Computed values

Q: What does GGA-PBE give for W2MoO9 (Cmmm) (+0.75% biaxial strain in the (001) plane)?
A: The volume is 15.6 Å³ per atom.

Q: What does PW91 give for tetragonal GeBiSbTe₄ (I4̄m2) (under 2 GPa)?
A: The volume is 32.5 Å³ per atom.

Q: What does PBE+D3(BJ) give for AlB2As3 (P-6m2) (at 1 GPa)?
A: The volume is 17.1 Å³ per atom.

Task: estimate the LDA result for CdIn4As4S (R3m) (+1.5% biaxial strain in the (10-10) plane).
Answer: volume 27.5 Å³ per atom

Task: estimate the r²SCAN result for monoclinic GeC₃O₈ (C2) (+1.5% biaxial strain parallel to (001)).
Answer: volume 9.0 Å³ per atom

Q: What does SevenNet-l3i5 (machine-learned potential) give for rhombohedral ordered Hf₀.₄Zr₀.₆O₂ (R3̄m)?
A: The volume is 11.2 Å³ per atom.

Task: estimate the CHGNet 0.3.0 (machine-learned potential) result for tetragonal ReMoO₆ (P4/mmm) (-1% biaxial strain parallel to (001)).
Answer: volume 13.7 Å³ per atom

Task: estimate the GGA-PBEsol result for cubic ordered PbHf₀.₅Ti₀.₅O₃ (Fm3̄m) (-0.75% biaxial strain parallel to (001)).
Answer: volume 12.8 Å³ per atom

Experiment gives LiBeAs (P4/nmm) a volume of 14.57 Å³/atom (diffraction).
Q: What does WC give for LiBeAs (P4/nmm)?
A: The volume is 14.2 Å³ per atom.

Q: What does GGA-PBE give for rhombohedral ordered In₁.₅Ga₀.₅O₃ (R3)?
A: The volume is 12.3 Å³ per atom.

Measurements on Pd (Fm-3m) find a volume of 14.75 Å³/atom (diffraction).
Task: estimate the SevenNet-0 (machine-learned potential) result for hcp Pd.
Answer: volume 15.5 Å³ per atom

Q: What does GGA-PBEsol give for Rb6ClBr5 (C2/m)?
A: The volume is 33.1 Å³ per atom.

When Au (Fm-3m) is measured, the volume is 16.88 Å³/atom (293 K, diffraction).
Task: estimate the MS2 result for bcc Au.
Answer: volume 17.0 Å³ per atom

Q: What does SevenNet-l3i5+D3(BJ) (machine-learned potential) give for CdHgZn2S4 (P3m1)?
A: The volume is 22.5 Å³ per atom.

Task: estimate the GGA-PBEsol result for tetragonal Co₃Cu₃Sb₂ (P4mm).
Answer: volume 13.1 Å³ per atom

Task: estimate the GGA-PBEsol result for Pb2SiN4 (Pm).
Answer: volume 14.8 Å³ per atom

Task: estimate the GGA-PBE result for Ba2SnTiO6 (P4/mmm).
Answer: volume 13.8 Å³ per atom

Q: What does LDA give for AlGaO3 (R3c)?
A: The volume is 8.9 Å³ per atom.

Task: estimate the GGA-PBE result for rhombohedral Pb₇S₄Se₃ (R3̄m) (R3̄m-type order, 29% pairs of dissimilar atoms).
Answer: volume 28.8 Å³ per atom

Task: estimate the GGA-PBEsol result for GeSi3 (R3m).
Answer: volume 20.8 Å³ per atom

Task: estimate the PET-OMat-S (machine-learned potential) result for monoclinic ZrNiGe₂Si₂ (C2).
Answer: volume 15.9 Å³ per atom

Task: estimate the revPBE result for tetragonal ZrMoC₂ (P4/mmm) (ε_[001] = +2.25%, uniaxial).
Answer: volume 11.8 Å³ per atom

Task: estimate the PBEsol+D3(BJ) result for rhombohedral ordered Mg₀.₅Zn₀.₅Se (R3m) (under 3 GPa).
Answer: volume 22.4 Å³ per atom

Task: estimate the r²SCAN result for orthorhombic ordered GaP₀.₆As₀.₄ (Imm2).
Answer: volume 21.2 Å³ per atom